According to r²SCAN, intermetallic Lu2MnPd2 [P4/mbm, no. 127] has a site magnetic moment (max.) of 4.22 Bohr magnetons, a net magnetization of 0.00 T, an absolute spin polarisation at the Fermi level of 0.0 % and a ferromagnetic stabilization energy relative to the lowest competing magnetic order of -87.7 meV per magnetic atom.

According to r²SCAN+U, K2CoVO4(OH) [Cc, no. 9] has a site magnetic moment (max.) of 2.48 Bohr magnetons, a net magnetization of 0.00 T and a ferromagnetic stabilization energy relative to the lowest competing magnetic order of -23 meV per magnetic atom.

At the PBE level, Gd3CHSe2 [R3m] shows a site magnetic moment (max.) of 6.89 Bohr magnetons, a net magnetization of 0.60 T and a ferromagnetic stabilization energy relative to the lowest competing magnetic order of -4 meV per magnetic atom.

According to r²SCAN+rVV10, post-perovskite calcium iridate (remark: the magnetic order is undecided) has a site magnetic moment (max.) of 0.41 Bohr magnetons, a net magnetization of 0.00 T, an absolute spin polarisation at the Fermi level of 0.0 % and a ferromagnetic stabilization energy relative to the lowest competing magnetic order of -3 meV per magnetic atom. In the lab, it shows a saturation moment per atom of 0.008 μB (polycrystal, 5 K, SQUID magnetometry).

According to r²SCAN, intermetallic Fe2RhPd [P4/mmm, no. 123] has a site magnetic moment (max.) of 3.38 Bohr magnetons, a net magnetization of 1.69 T, an absolute spin polarisation at the Fermi level of 72 % and a ferromagnetic stabilization energy relative to the lowest competing magnetic order of 21 meV per magnetic atom.

At the r²SCAN level, GaMo4Se8 [F-43m] (remark: the magnetic order is undecided) shows a site magnetic moment (max.) of 0.19 Bohr magnetons, a net magnetization of 0.04 T and a ferromagnetic stabilization energy relative to the lowest competing magnetic order of 1 meV per magnetic atom.

At the r²SCAN level, strontium manganese bismuth oxide (Sr9Mn2Bi6O2) [P4mm, no. 99] shows a site magnetic moment (max.) of 4.38 Bohr magnetons, a net magnetization of 0.00 T, an absolute spin polarisation at the Fermi level of 0.0 % and a ferromagnetic stabilization energy relative to the lowest competing magnetic order of -161 meV per magnetic atom.

At the r²SCAN level, TlEuCu2O4 [P2/m] shows a site magnetic moment (max.) of 6.07 Bohr magnetons, a net magnetization of 0.55 T, an absolute spin polarisation at the Fermi level of 100 % and a ferromagnetic stabilization energy relative to the lowest competing magnetic order of 3 meV per magnetic atom.

According to r²SCAN+U, Na2MnF5 [P4/mcc] has a site magnetic moment (max.) of 3.29 Bohr magnetons, a net magnetization of 0.00 T and a ferromagnetic stabilization energy relative to the lowest competing magnetic order of -56.4 meV per magnetic atom.

At the r²SCAN level, Th2Ti2Sb2O3 [I4/mmm, no. 139] (remark: the magnetic order is undecided) shows a site magnetic moment (max.) of 0.10 Bohr magnetons, a net magnetization of 0.03 T, an absolute spin polarisation at the Fermi level of 25 % and a ferromagnetic stabilization energy relative to the lowest competing magnetic order of 1 meV per magnetic atom.

According to PBE, dysprosium chromate(V) zircon (remark: 4f moments left out) has a site magnetic moment (max.) of 0.74 Bohr magnetons, a net magnetization of 0.14 T, an absolute spin polarisation at the Fermi level of 100 % and a ferromagnetic stabilization energy relative to the lowest competing magnetic order of 14 meV per magnetic atom. Experiment gives DyCrO4 (scheelite, I41/a) an ordered moment of 9.67 μB (for Dy, 1.2 K, neutron powder diffraction).

According to PBE+U, KCr2OF5 [P4/mmm] has a site magnetic moment (max.) of 2.22 Bohr magnetons, a net magnetization of 0.00 T and a ferromagnetic stabilization energy relative to the lowest competing magnetic order of -118 meV per magnetic atom.

At the r²SCAN level, vanadium cobalt boride (VCo3B2) [P6/mmm, no. 191] shows a site magnetic moment (max.) of 1.70 Bohr magnetons, a net magnetization of 0.15 T, an absolute spin polarisation at the Fermi level of 44 % and a ferromagnetic stabilization energy relative to the lowest competing magnetic order of 20 meV per magnetic atom.

At the r²SCAN+U level, Cs3NiO2(O2)2 [P-1, no. 2] shows a site magnetic moment (max.) of 0.79 Bohr magnetons, a net magnetization of 0.00 T and a ferromagnetic stabilization energy relative to the lowest competing magnetic order of -2.4 meV per magnetic atom.

According to r²SCAN, intermetallic UIrAl [P-62m, no. 189] has a site magnetic moment (max.) of 1.93 Bohr magnetons, a net magnetization of 0.00 T, an absolute spin polarisation at the Fermi level of 0.0 % and a ferromagnetic stabilization energy relative to the lowest competing magnetic order of -10 meV per magnetic atom. Experimentally, it has an ordered moment of 0.93 μB (for U, give or take 0.1, at a low temperature, by neutron diffraction, on a single crystal) and a net moment of 0.32 μB/atom (at a low temperature, by magnetisation measurements, on a single crystal).

According to r²SCAN+rVV10, beryllium manganese telluride (Be3MnTe4) [I-42m, no. 121] has a site magnetic moment (max.) of 4.31 Bohr magnetons, a net magnetization of 0.00 T and a ferromagnetic stabilization energy relative to the lowest competing magnetic order of -8 meV per magnetic atom.

At the r²SCAN level, copper cobalt selenide (CuCo2Se2) [I4/mmm, no. 139] (remark: the magnetic order is undecided) shows a site magnetic moment (max.) of 2.03 Bohr magnetons, a net magnetization of 0.00 T, an absolute spin polarisation at the Fermi level of 0.0 % and a ferromagnetic stabilization energy relative to the lowest competing magnetic order of -4 meV per magnetic atom.

According to r²SCAN+rVV10, ordered CoSe0.75S1.25 [R3, no. 146] has a site magnetic moment (max.) of 1.12 Bohr magnetons, a net magnetization of 0.26 T, an absolute spin polarisation at the Fermi level of 100 % and a ferromagnetic stabilization energy relative to the lowest competing magnetic order of 116 meV per magnetic atom.

According to r²SCAN+U+rVV10, niobium vanadium fluoride (NbVF6) [P-1, no. 2] has a site magnetic moment (max.) of 2.20 Bohr magnetons, a net magnetization of 0.43 T and a ferromagnetic stabilization energy relative to the lowest competing magnetic order of 3 meV per magnetic atom.

According to r²SCAN, Fe3Ge2Sb [P6/mmm, no. 191] has a site magnetic moment (max.) of 2.53 Bohr magnetons, a net magnetization of 0.00 T, an absolute spin polarisation at the Fermi level of 0.0 % and a ferromagnetic stabilization energy relative to the lowest competing magnetic order of -14 meV per magnetic atom.

At the r²SCAN level, HfNbF6 [Fm-3m] shows a site magnetic moment (max.) of 1.58 Bohr magnetons, a net magnetization of 0.00 T and a ferromagnetic stabilization energy relative to the lowest competing magnetic order of -10 meV per magnetic atom.

At the r²SCAN+U level, MnPdF6 [I4/m] shows a site magnetic moment (max.) of 2.75 Bohr magnetons, a net magnetization of 0.51 T and a ferromagnetic stabilization energy relative to the lowest competing magnetic order of 22 meV per magnetic atom.

According to PBE, Sr5Gd2Se4S4 [Cmmm] has a site magnetic moment (max.) of 6.90 Bohr magnetons, a net magnetization of 0.00 T and a ferromagnetic stabilization energy relative to the lowest competing magnetic order of -2 meV per magnetic atom.

According to r²SCAN, manganese vanadium fluoride (MnVF6) [P21/c, no. 14] has a site magnetic moment (max.) of 4.05 Bohr magnetons, a net magnetization of 0.66 T and a ferromagnetic stabilization energy relative to the lowest competing magnetic order of 7 meV per magnetic atom.

According to r²SCAN, sodium cobalt iron oxide (Na3Co2FeO6) [C2/m, no. 12] has a site magnetic moment (max.) of 3.91 Bohr magnetons, a net magnetization of 0.00 T and a ferromagnetic stabilization energy relative to the lowest competing magnetic order of -1 meV per magnetic atom.

According to r²SCAN, intermetallic UNi [Fd-3m, no. 227] has a site magnetic moment (max.) of 1.60 Bohr magnetons, a net magnetization of 0.74 T, an absolute spin polarisation at the Fermi level of 87 % and a ferromagnetic stabilization energy relative to the lowest competing magnetic order of 55 meV per magnetic atom.

At the r²SCAN level, gadolinium tantalum nitride (Gd2Ta3N5) [P63/mmc, no. 194] shows a site magnetic moment (max.) of 6.87 Bohr magnetons, a net magnetization of 1.37 T, an absolute spin polarisation at the Fermi level of 79 % and a ferromagnetic stabilization energy relative to the lowest competing magnetic order of 4 meV per magnetic atom.

At the PBE level, hexagonal elpasolite Cs2NaCrF6 shows a site magnetic moment (max.) of 2.39 Bohr magnetons, a net magnetization of 0.19 T and a ferromagnetic stabilization energy relative to the lowest competing magnetic order of 0.0 meV per magnetic atom.

According to r²SCAN+rVV10, CsCr3As3 [P21/m] has a site magnetic moment (max.) of 2.57 Bohr magnetons, a net magnetization of 0.16 T, an absolute spin polarisation at the Fermi level of 69 % and a ferromagnetic stabilization energy relative to the lowest competing magnetic order of -146 meV per magnetic atom.

At the r²SCAN level, Cr2H(NH2)5 [P1] shows a site magnetic moment (max.) of 2.20 Bohr magnetons, a net magnetization of 0.00 T and a ferromagnetic stabilization energy relative to the lowest competing magnetic order of -134 meV per magnetic atom.

At the r²SCAN+U level, MnP2O7 [Pa-3, no. 205] shows a site magnetic moment (max.) of 2.53 Bohr magnetons and a net magnetization of 0.29 T.

At the r²SCAN level, manganese(IV) oxide [P42/m, no. 84] shows a site magnetic moment (max.) of 2.57 Bohr magnetons, a net magnetization of 0.00 T and a ferromagnetic stabilization energy relative to the lowest competing magnetic order of -28 meV per magnetic atom. Experiment gives MnO2 (P42/mnm) an ordered moment of 2.34 μB (for Mn).